DFT results

PoCl2 (P4/mmm), started as Pmmm | PBEsol+SOC (remark: doubtful: it relaxed to a cell whose proportions differ from the given one's by over 8%) | average DOS within approximately ±0.2 eV of the Fermi level: 0.285 states/eV per atom | average Fermi velocity: 6.583 10⁵ m/s | relative energy vs. the P4/mmm polymorph: 0.26 meV per atom
rosiaite-type NiSb2O6 (P-31m), at 4.5 GPa | DFT (LDA) | magnetic moment per atom: 0.22 μ_B/atom
WMo2Ni2 intermetallic (#107), uniaxially strained by -0.8% along [001] | DFT-r2SCAN | V/N: 13.6 Å3/atom
yttrium indium sulfide (Y4InS3) (#139) | vdW-DF3-opt1 | average DOS within approximately ±0.2 eV of the Fermi level: 0.297 states/eV per atom
hafnium niobium molybdenum carbide (HfNb2MoC4) (#12) | vdW-DF-C09 | V/N: 11.2 Å3/atom
C4H5IN2O (P-1), at 2 GPa | PBE0-1/3 | calculated E_gap: 5.92 eV
BaBiTe2F (#12) | rVV10 | CBM effective mass: 0.29 m0
palladium selenide (Pd3Se4) (#227) | PBEsol+DMFT | long-time d-shell moment in the paramagnet (maximum over sites): 0.041 μ_B | max. instantaneous d moment: 0.963 μ_B | m*/m_band: 1.060
Sr2CrSbO6 (#12), parallel spin alignment | AM05+U | maximum site-projected spin moment: 2.894 μ_B [expt.: Sr2CrSbO6 (P-1): ordered moment 2.368 μB (for Cr, 2 K, neutron powder diffraction)]
In3Ga2As3Sb2 (#119) | PET-MAD-S 1.6 (machine-learned potential) | K0: 52 GPa
Ga8P4As3Sb (P3m1) | GFN1-xTB (tight binding) | K0: 63 GPa
Ag4SF2 (#139) | SevenNet-l3i5+D3(BJ) (machine-learned potential) | lowest q = 0 optical phonon frequency ν_opt (minus sign if imaginary): -65.08 cm-1
Ga5N2P2As (#44), uniaxially strained by +2% along [010] | DFT-PBEsol | V/N: 16.7 Å3/atom
Pd5Cu4 intermetallic (#139), biaxial ε∥ = +1%, (100) plane | DFT-HSE06 | V/N: 13.9 Å3/atom
lutetium iridium boride (Lu2Ir5B4) (#69) | DFT-r2SCAN | formation energy per atom: -0.79 eV atom⁻¹
VGeO4 (Pmmn) | DFT-r2SCAN | magnetic moment per atom: 0.17 μ_B/atom
Y4PdPtAl2 (Pmm2) | r2SCAN-L | average DOS within approximately ±0.2 eV of the Fermi level: 0.955 states/eV per atom
V5Ru3 intermetallic (#123), biaxial ε∥ = +0.75%, (001) plane | DFT-r2SCAN | average DOS within approximately ±0.2 eV of the Fermi level: 1.057 states/eV per atom | total energy per atom referenced to zero strain: 2.032 meV per atom | mean in-plane stress σ∥ (positive = tensile): 3.356 GPa
rock-salt SrO (#225), biaxial ε∥ = +2%, (110) plane | optB86b-vdW | CBM effective mass: 0.52 m0 [expt.: unstrained SrO (Fm-3m): electron mass 0.77 m_e (polaron, Hall mobility)]
VTiAs2 (Pmc21) | DFT-PBEsol | lowest q = 0 optical phonon frequency ν_opt (minus sign if imaginary): 114.9 cm-1
Co5PtNi2 intermetallic (#139) | EAM (force field) | K0: 183 GPa
Mn3Pt2Fe3 (R-3m) | DFT-HSE06 (remark: not the ground state) | formation energy per atom: -0.33 eV atom⁻¹
EuMg5Ga2 intermetallic (#71) | DFT-PBEsol | average DOS within approximately ±0.2 eV of the Fermi level: 0.826 states/eV per atom | electron spin polarization in an energy window around EF: 53.38 % | maximum site-projected spin moment: 6.564 μ_B
copper silicide (CuSi) (#216) | DFT-r2SCAN | average DOS within approximately ±0.2 eV of the Fermi level: 0.590 states/eV per atom | average Fermi velocity: 9.224 10⁵ m/s | relative energy vs. the Immm polymorph: 626.8 meV per atom
BaTiAs2O8 (#147) | DFT-r2SCAN | calculated lowest direct band-gap energy E_dir: 3.443 eV
strontium scandium sulfide (SrSc2S4) (#97), keeping the SrAl2S4 lattice | DD-r2SCANH | calculated E_gap: 2.90 eV
BaTaP2 (R-3m) | DFT-r2SCAN | density: 7.045 g/cm³ | mean NN distance: 2.718 Å | unit cell dimension a: 3.790 Å | lattice parameter c: 21.61 Å | ⟨d⟩ from the Ta site to its 6 NNs: 2.583 Å
BaCaAl2O5 (Cm) | DFT-PBEsol (remark: doubtful) | b-axis lattice constant: 14.46 Å
CsNaCd2Sb2 (P-3m1), -1.5% uniaxial strain along [1-100] | PET-MAD-S 1.6 (machine-learned potential) | total energy per atom referenced to zero strain: 0.910 meV per atom | applied uniaxial stress (σ > 0 for tension): -0.652 GPa
gadolinium palladium silicide (GdPd2Si2) (#139), uniaxially strained by -1.5% along [001] | DFT-HSE06 | V/N: 17.1 Å3/atom
MgZrCoIn intermetallic (#216) | DFT-r2SCAN | K0: 113 GPa
Cd3SeTe2 (#21) | DFT-PBEsol (remark: doubtful) | lattice parameter c: 10.04 Å